Crystal & Space group & Method & Remark & Result & observed \\
\hline
CaLuO$_{2}$Cl & P2/m, #10 & r2SCAN+U & - & average volume per atom 16.8 Å³/atom & - \\
KMn$_{2}$NS & I4mm, #107 & r2SCAN+rVV10 & - & calculated E$_{gap}$ 0.75 eV & - \\
Cs2Mn7As4Te2 & Cmm2 & r2SCAN+rVV10 & - & volumetric mass density 5.18 g cm⁻³; decomposition energy (negative if stable) 11 meV/atom; cohesive energy per atom 3.52 eV per atom & - \\
Li$_{2}$Ba$_{2}$MnO$_{4}$F$_{3}$ & P$\bar{4}$2$_{1}$m, #113 & DFT (r2SCAN) & - & formation energy -2.94 eV per atom & - \\
hollandite KCr$_{4}$O$_{8}$ & - & PBEsol+DMFT at 600 K & - & DMFT magnetic-ion character of the band-edge states (lesser of the two edge values, 0 if there is no gap or a broad band defines it) 0.0 %; mean persistent Cr moment (DMFT) 2.2 μB & - \\
RbAg2FeV2O8 & P-3 & r2SCAN+U & - & largest atomic magnetic moment 4.03 μB; volume magnetization μ$_{0M}$ 0.00 T; E(lowest non-FM order) − E(FM) -1 meV per magnetic atom & ordered moment = 3.3 μB (for Fe, 1.5 K, neutron powder diffraction) \\
LiHCO3 & Cc & hybrid DFT (HSE06) & - & average volume per atom 9.6 Å³/atom & - \\
Tl$_{4}$PbO$_{3}$ & R3m, #160 & DFT (r2SCAN) & - & formation energy -0.73 eV per atom & - \\
nickel arsenic sulfide & P2$_{1}$3, #198 & DFT (PBE) & - & net spin moment 0.00 μB per atom & - \\
IrSeBr & C2/m & r2SCAN+D4 & - & volumetric mass density 8.47 g cm⁻³; decomposition energy (negative if stable) 42 meV/atom & - \\
Cu$_{3}$Mn$_{3}$Ta$_{2}$O$_{12}$ & Cm, #8 & DFT (r2SCAN) & the magnetic order is undecided & largest atomic magnetic moment 4.15 μB; volume magnetization μ$_{0M}$ 0.00 T; Fermi-level spin polarization magnitude 100 % & - \\
LiCeOs$_{2}$B$_{8}$ & Amm2, #38 & DFT (r2SCAN) & - & volumetric mass density 8.50 g cm⁻³; decomposition energy (negative if stable) 73 meV/atom; cohesive energy per atom 6.30 eV per atom; density of states at the Fermi energy 0.21 per eV per atom & - \\
Y$_{2}$GaAs & Pmmn, #59 & DFT (r2SCAN) & - & largest atomic magnetic moment 0.15 μB; volume magnetization μ$_{0M}$ 0.03 T; Fermi-level spin polarization magnitude 29 %; E(lowest non-FM order) − E(FM) 21 meV per magnetic atom & - \\
HoOsGa3 & Pm-3m & DFT (r2SCAN) & - & average volume per atom 17.2 Å³/atom & - \\
K2LiInF6 & Fm-3m & PBE0 & - & calculated E$_{gap}$ 8.58 eV & - \\
Li$_{5}$ON & Imm2, #44 & DFT (r2SCAN) & - & net spin moment 0.00 μB per atom & - \\
Mg4CdTe5 & R3m & DFT (r2SCAN) & - & average volume per atom 34.1 Å³/atom & - \\
KMgBr3 & Pnma & a fit to the RPA's screening (on r2SCAN's bands) & - & range-separation parameter 1.21 Å⁻¹ & - \\
TlPbBiF$_{6}$ & P$\bar{3}$, #147 & DFT (r2SCAN) & - & average volume per atom 15.9 Å³/atom & - \\
α-AgF2 & Pbca & DFT (r2SCAN) & - & bulk modulus 57 GPa & - \\
ScBC5 & Pmc21 & DFT (PBE) & - & formation energy -0.19 eV per atom & - \\
NaPt$_{6}$TlB$_{2}$ & P6/mmm, #191 & DFT (r2SCAN) & - & calculated E$_{gap}$ 0.00 eV & - \\
Na$_{2}$RuTaO$_{6}$ & P2$_{1}$/c, #14 & DFT (r2SCAN) & - & largest atomic magnetic moment 1.35 μB; volume magnetization μ$_{0M}$ 0.00 T; E(lowest non-FM order) − E(FM) -173.8 meV per magnetic atom & - \\
LiAg$_{2}$PS$_{4}$ & I$\bar{4}$2m, #121 & DFT (r2SCAN) & - & volumetric mass density 3.73 g cm⁻³; decomposition energy (negative if stable) 14 meV/atom; cohesive energy per atom 3.33 eV per atom & - \\
HfIrPd$_{2}$(001) slab & P4/mmm, #123 & DFT (r2SCAN) & - & surface energy 2.24 J/m2 & - \\
B2O3 & I-42d & hybrid DFT (HSE06) & - & net spin moment 0.00 μB per atom & - \\
CsGaB$_{2}$O$_{5}$ & Fdd2, #43 & r2SCAN+rVV10 & - & formation energy -2.42 eV per atom & - \\
CoAl2CrO6 & R3 & r2SCAN+U & - & average volume per atom 8.9 Å³/atom & - \\
Tl4CdO3 & P3m1 & DFT (r2SCAN) & - & formation energy -0.72 eV per atom & - \\
Heusler Ru$_{2}$TiSn & - & TASK & - & calculated E$_{g}$,dir^TASK − E$_{g}$,fund^TASK 0.09 eV & - \\
Sc2TcO5 & C2/m & HSE06, on the structure from r2SCAN & - & optical dielectric constant ε$_{∞}$ calculated with HSE06 4.94 & - \\
B$_2$CuRh$_2$Tb & No. 65 & DFT (r2SCAN) & - & formation energy -0.53 eV per atom & - \\